## LaPbAlTiO6 (F-43m)
r²SCAN results
a: 7.721 angstrom
ρ_calc: 7.460 g/cc
nearest-neighbor distance averaged over all atoms: 2.076 angstrom

## Pd-Pt-Ni compound PdPtNi6 (Pmm2), ferromagnetic
PBEsol results
a: 4.153 angstrom
unit-cell parameter b: 5.074 angstrom
unit-cell edge length c: 4.402 angstrom
ρ_calc: 11.70 g/cc
nearest-neighbor distance averaged over all atoms: 2.486 angstrom

## Sn2PtS5Se (P3m1)
PBE+D3(BJ) results
a: 3.660 angstrom
unit-cell edge length c: 16.42 angstrom
ρ_calc: 5.856 g/cc
nearest-neighbor distance averaged over all atoms: 2.535 angstrom
minimum distance from Sn to its nearest neighbors: 2.577 angstrom
d_max from Sn to its first coordination shell: 2.675 angstrom

## Al2NP (P3m1)
PBEsol results
a: 3.458 angstrom
unit-cell edge length c: 5.773 angstrom
ρ_calc: 2.749 g/cc
nearest-neighbor distance averaged over all atoms: 2.025 angstrom

## SnSi5C4Ge2 (R3)
r²SCAN results
a: 5.938 angstrom
unit-cell edge length c: 16.91 angstrom
ρ_calc: 4.364 g/cc
nearest-neighbor distance averaged over all atoms: 2.012 angstrom

## Al6PAs5 (Pm), -3% biaxial strain parallel to (001)
r²SCAN results
a: 6.702 angstrom
unit-cell parameter b: 3.871 angstrom
unit-cell edge length c: 9.920 angstrom
ρ_calc: 3.662 g/cc
nearest-neighbor distance averaged over all atoms: 2.389 angstrom
minimum distance from Al to its nearest neighbors: 2.350 angstrom

## arsenopyrite iron arsenide sulfide, -3% biaxial strain parallel to (100)
PBE results
remark: doubtful
a: 5.767 angstrom
unit-cell parameter b: 5.497 angstrom
unit-cell edge length c: 5.584 angstrom
ρ_calc: 6.553 g/cc
nearest-neighbor distance averaged over all atoms: 2.208 angstrom
minimum distance from S to its nearest neighbors: 2.149 angstrom
measured: FeAsS (P21/c): a = 5.761, b = 5.684, c = 5.767 Å (single crystal, 298 K, single-crystal X-ray diffraction, on the paper's own axes); unstrained FeAsS (arsenopyrite, P21/c): density = 6 g/cm³

## ScIn2GaN4 (P3m1)
PBEsol results
a: 3.445 angstrom
unit-cell edge length c: 11.01 angstrom
ρ_calc: 5.876 g/cc
nearest-neighbor distance averaged over all atoms: 2.058 angstrom